Formula & Space group & Case & Functional & Remark & Result & lab value \\
\hline
NiAs-type NiSb & - & under 20 GPa pressure & DFT (PBEsol) & - & density of states N(E) averaged over approximately E$_{F}$ ± 0.2 eV 0.390 states/eV per atom; mean magnitude of the group velocity on the Fermi surface 7.253 10⁵ m/s; unscreened plasma energy averaged over polarisation directions 6.845 eV; bare in-plane plasma frequency ω$_{p}$,ab 7.066 eV; unscreened plasma frequency along c 6.377 eV; ρ × λ (directional average) 9.634 10⁻¹⁶ Ω m² & - \\
rutile GeO$_{2}$ & P4$_{2}$/mnm & -3.6% biaxial strain parallel to (001) & DFT (PBEsol) & - & C$_{33}$ 516.5 GPa; C$_{44}$ 165.8 GPa; E(ε) − E(0) 31.07 meV atom⁻¹; average in-plane normal stress (+ tensile, − compressive) -15.46 GPa; Poisson's ratio from the Hill-averaged bulk and shear moduli 0.294 & unstrained GeO2 (P42/mnm): C33 599.4 GPa (single crystal, ultrasonics), C44 161.5 GPa (single crystal, ultrasonics); unstrained GeO2 (rutile, P42/mnm): Poisson's ratio 0.256 (293 K, Hill average of single-crystal elastic constants, ultrasonic pulse) \\
cubic diamond (C) & - & under 3 GPa pressure & DFT (r2SCAN) & - & mean atomic volume 5.6 Å³ per atom & C (Fd-3m) at ambient pressure: volume 5.67 Å³/atom (283 K, diffraction) \\
orthorhombic SrCaPd$_{4}$P$_{4}$ & Cmmm & - & PET-OMAD-S (machine-learned potential) & - & mean atomic volume 16.7 Å³ per atom & - \\
B2 TiRu & Pm-3m & +2% biaxial strain in the (110) plane & DFT (PBEsol) & without LO-TO splitting & ω$_{max}$(Γ) 227 cm-1 & - \\
perovskite Ti$_{3}$AlC & - & - & r2SCAN+rVV10 & - & mean atomic volume 14.4 Å³ per atom & - \\
TiSiC2 & P3m1 & - & DFT (LDA) & - & mean atomic volume 11.3 Å³ per atom & - \\
2H-SnS2 & P-3m1 & - & PBE+D3(BJ) & - & hole conductivity effective mass (directional harmonic mean) 0.661 m₀; VRH shear modulus G 23.46 GPa; Hill-averaged Young's modulus 57.99 GPa; C$_{11}$ 126.9 GPa; C$_{12}$ 33.12 GPa & - \\
C54-TiSi$_{2}$ & - & +1% biaxial strain parallel to (001) & DFT (PBEsol) & - & theoretical band gap 0.00 eV & unstrained TiSi2 (face-centred orthorhombic, Fddd): band gap 0 eV (a metal, no gap) \\
NaCl-type CaTe & - & - & DFT (r2SCAN) & - & theoretical band gap 1.98 eV & optical gap 4.1 eV \\
B3 AlP & - & -1.5% biaxial strain parallel to (001) & PET-OMAD-S (machine-learned potential) & - & E(ε) − E(0) 3.529 meV atom⁻¹; average in-plane normal stress (+ tensile, − compressive) -1.848 GPa & - \\
cubic AlAs & - & - & HSE06@PBE & - & theoretical band gap 2.10 eV & band gap 2.15 eV (zincblende, 298 K) \\
rhombohedral AlBP$_{2}$ & R3m & in the unit cell of GaBP$_{2}$ & DFT (PBE) & - & theoretical band gap 0.66 eV & - \\
Cd3ZnS4 & P-4m2 & - & DFT (PBE) & - & mean atomic volume 24.5 Å³ per atom & - \\
wurtzite InN & P63mc & +1.2% biaxial strain in the (0001) plane & GFN1-xTB (tight binding) & - & mean atomic volume 17.7 Å³ per atom & unstrained InN (P63mc): volume 15.39 Å³/atom (diffraction) \\
CaF2-type NiSi$_{2}$ & - & uniaxial [001] strain of -0.75% & GFN1-xTB (tight binding) & - & mean atomic volume 15.0 Å³ per atom & unstrained NiSi2 (Fm-3m): volume 13.17 Å³/atom (diffraction) \\
calcite CaCO$_{3}$ & R$\bar{3}$c & uniaxial [0001] strain of +3% & DFT (r2SCAN) & - & hole conductivity effective mass (directional harmonic mean) 2.628 m₀ & - \\
hexagonal CdSe & - & - & PET-OMat-S (machine-learned potential) & - & mean atomic volume 29.9 Å³ per atom & volume 28.05 Å³/atom (diffraction) \\
α-Li$_{2}$O & - & under 6 GPa pressure & PET-MAD-S 1.6 (machine-learned potential) & - & Tr(κ$_{L}$)/3 at 300 K 41.87 W/m-K; mean phonon thermal conductivity κ$_{ph}$ at 300 K, excluding phonon-isotope scattering 44.95 W/m-K & - \\
LaVBN & P4/nmm & - & DFT (PBEsol) & - & softest optical mode frequency at q = 0 (negative if unstable) 98.81 cm-1 & - \\
half-Heusler HfNiSi & - & - & DFT (r2SCAN) & - & theoretical min. direct gap 1.407 eV & - \\
rock-salt SnAs & - & under 3 GPa pressure & DFT (PBEsol) & doubtful & electron-phonon coupling constant λ 0.402 & SnAs (Fm-3m) at ambient pressure: electron–phonon coupling constant 0.66 (single crystal, by McMillan's formula, inverted McMillan equation from Tc and calorimetric Debye temperature) \\
NaCl-type LaSb & - & -1% biaxial strain parallel to (001) & PBE+D3 & - & theoretical band gap 0.00 eV & unstrained LaSb (NaCl type, Fm-3m): band gap 0 eV (a metal, no gap) \\
zircon-type LuPO$_{4}$ & I4$_{1}$/amd & - & DFT (LDA) & - & mean atomic volume 11.1 Å³ per atom & volume 11.45 Å³/atom (diffraction) \\